According to r2SCAN meta-GGA, OsCuAl (space group P4/nmm) has an electronic DOS in a window of about ±0.2 eV centered on the Fermi energy of 0.480 states/eV per atom.

At the HSE03 level, trigonal BaSi2 (space group P-3m1) (at 1 GPa) shows an electronic DOS in a window of about ±0.2 eV centered on the Fermi energy of 0.225 states/eV per atom and a mean Fermi velocity ⟨vF⟩ of 6.193 10⁵ m/s.

At the HSE06 hybrid DFT level, hexagonal YPdAl (remark: doubtful: the average over energy may be far from the value at the Fermi level itself, and can even change the other way) shows an electronic DOS in a window of about ±0.2 eV centered on the Fermi energy of 0.547 states/eV per atom.

At the HSE06 hybrid DFT level, Ga1 La2 Pd1 (space group P4/mmm, tetragonal) shows an electronic DOS in a window of about ±0.2 eV centered on the Fermi energy of 0.496 states/eV per atom and a mean Fermi velocity ⟨vF⟩ of 4.591 10⁵ m/s.

At the HSEsol level, Ir1 La1 N1 Si1 (space group P4/nmm, tetragonal) shows an electronic DOS in a window of about ±0.2 eV centered on the Fermi energy of 0.214 states/eV per atom.

According to rev-vdW-DF2, In2 Nb1 Rh4 Ta3 (space group Amm2, orthorhombic) ((010) plane strained biaxially by +1.6%, remaining dimensions unchanged) has an electronic DOS in a window of about ±0.2 eV centered on the Fermi energy of 0.758 states/eV per atom.

At the DFT (PBEsol) level, Mo2 Ni1 Pt1 (space group Pmm2, orthorhombic) shows an electronic DOS in a window of about ±0.2 eV centered on the Fermi energy of 0.808 states/eV per atom, a mean Fermi velocity ⟨vF⟩ of 3.332 10⁵ m/s, a modulus of rigidity (Hill average) of 126.8 GPa, a polycrystalline Young's modulus (Hill) of 331.2 GPa, a direction-averaged Drude plasma frequency of 4.984 eV and a ρ × λ (directional average) of 8.894 10⁻¹⁶ Ω m².

According to AM05, Mg4 Sc1 Sr1 (space group F4̄3m, cubic) ([110] axis strained uniaxially by +1.6%) has an electronic DOS in a window of about ±0.2 eV centered on the Fermi energy of 0.894 states/eV per atom, a strain energy of 1.131 meV atom⁻¹ and an applied uniaxial stress (σ > 0 for tension) of 0.835 GPa.

According to HSE06 hybrid DFT, Ag2 Ti1 (space group P4/nmm, tetragonal) has an electronic DOS in a window of about ±0.2 eV centered on the Fermi energy of 0.425 states/eV per atom.

At the r2SCAN+rVV10 level, delafossite PdCoO₂ (space group R3̄m, rhombohedral) shows an electronic DOS in a window of about ±0.2 eV centered on the Fermi energy of 0.127 states/eV per atom.

According to rev-vdW-DF2, Al2 Ba1 Ga2 (space group I4/mmm, tetragonal) has an electronic DOS in a window of about ±0.2 eV centered on the Fermi energy of 0.256 states/eV per atom.

At the DFT (PBEsol) level, CsCl-type YZn shows an electronic DOS in a window of about ±0.2 eV centered on the Fermi energy of 1.160 states/eV per atom, a mean Fermi velocity ⟨vF⟩ of 2.861 10⁵ m/s, a modulus of rigidity (Hill average) of 34.41 GPa, a polycrystalline Young's modulus (Hill) of 87.91 GPa, a C11 of 94.87 GPa and a C12 of 51.28 GPa. In experiments on YZn (Pm-3m), the C11 is 99.7 GPa (single crystal, single-crystal measurement) and the C12 is 46.5 GPa (single crystal, single-crystal measurement).

According to r2SCAN meta-GGA, B4 Ni1 (space group R3̄m, rhombohedral) ((0001) plane strained biaxially by +2%, remaining dimensions unchanged) has an electronic DOS in a window of about ±0.2 eV centered on the Fermi energy of 0.168 states/eV per atom, a strain energy of 9.324 meV atom⁻¹ and a direction-averaged in-plane stress σip (positive for tension) of 9.830 GPa.

At the DFT (PBEsol) level, TaTi2Mo3Al2 (space group C2) shows an electronic DOS in a window of about ±0.2 eV centered on the Fermi energy of 1.152 states/eV per atom, a modulus of rigidity (Hill average) of 69.27 GPa, a polycrystalline Young's modulus (Hill) of 184.6 GPa, a VRH Poisson's ratio of 0.333, an isotropic aggregate VP of 5.785 km s⁻¹ and a transverse sound velocity vt of the polycrystalline aggregate of 2.898 km s⁻¹.

According to OFR2, C3 Mo2 Nb3 Ta1 (space group P3m1, trigonal) has an electronic DOS in a window of about ±0.2 eV centered on the Fermi energy of 0.399 states/eV per atom.

According to DFT (PBEsol), Al3 W1 (space group Pm3̄m, cubic) has an electronic DOS in a window of about ±0.2 eV centered on the Fermi energy of 0.763 states/eV per atom and a mean Fermi velocity ⟨vF⟩ of 4.137 10⁵ m/s.

At the HSE06 hybrid DFT level, Ni1 Si2 (space group Fm3̄m, cubic) ((110) plane strained biaxially by -2.25%, remaining dimensions unchanged) shows an electronic DOS in a window of about ±0.2 eV centered on the Fermi energy of 0.231 states/eV per atom, a mean Fermi velocity ⟨vF⟩ of 7.188 10⁵ m/s, a strain energy of 14.42 meV atom⁻¹ and a direction-averaged in-plane stress σip (positive for tension) of -8.631 GPa.

According to DFT-LDA, Hf1 Ni1 Pt1 Zn1 (space group F4̄3m, cubic) (under biaxial strain of -1% in the (111) plane) has an electronic DOS in a window of about ±0.2 eV centered on the Fermi energy of 0.556 states/eV per atom, a mean Fermi velocity ⟨vF⟩ of 5.010 10⁵ m/s, a strain energy of 2.270 meV atom⁻¹ and a direction-averaged in-plane stress σip (positive for tension) of -2.280 GPa.

At the r2SCAN meta-GGA level, FeCo2AlC (space group P4/mmm) (+2% biaxial strain in the (100) plane) shows an electronic DOS in a window of about ±0.2 eV centered on the Fermi energy of 0.472 states/eV per atom, a degree of spin polarisation around EF of -27.75 %, a maximum local spin moment of 2.252 Bohr magnetons, a strain energy of 11.01 meV atom⁻¹ and a direction-averaged in-plane stress σip (positive for tension) of 7.939 GPa.

At the HSE06 hybrid DFT level, Ag1 Cu1 La2 Si2 (space group P6̄m2, hexagonal) shows an electronic DOS in a window of about ±0.2 eV centered on the Fermi energy of 0.188 states/eV per atom, a modulus of rigidity (Hill average) of 50.73 GPa, a polycrystalline Young's modulus (Hill) of 126.0 GPa, a C11 of 166.1 GPa, a C12 of 52.41 GPa and a C13 of 48.35 GPa.

According to LAK, Sc3Au2Cu (space group P4/mmm) has an electronic DOS in a window of about ±0.2 eV centered on the Fermi energy of 0.613 states/eV per atom.

According to r2SCAN+SOC, InGa2AlN2As2 (space group Pm) (at 4 GPa) has an electronic DOS in a window of about ±0.2 eV centered on the Fermi energy of 0.116 states/eV per atom.

At the r2SCAN meta-GGA level, D03 Cu₃Al (under biaxial strain of +2% in the (111) plane) shows an electronic DOS in a window of about ±0.2 eV centered on the Fermi energy of 0.261 states/eV per atom, a mean Fermi velocity ⟨vF⟩ of 12.08 10⁵ m/s, a strain energy of 10.17 meV atom⁻¹ and a direction-averaged in-plane stress σip (positive for tension) of 6.567 GPa.

At the GFN1-xTB (tight binding) level, Se1 Zr2 (space group P6₃/mmc, hexagonal) (under biaxial strain of +1% in the (112̄0) plane) (remark: doubtful: it relaxed to a cell whose proportions differ from the given one's by over 8%) shows an electronic DOS in a window of about ±0.2 eV centered on the Fermi energy of 4.173 states/eV per atom, a strain energy of 2.560 meV atom⁻¹ and a direction-averaged in-plane stress σip (positive for tension) of 0.761 GPa.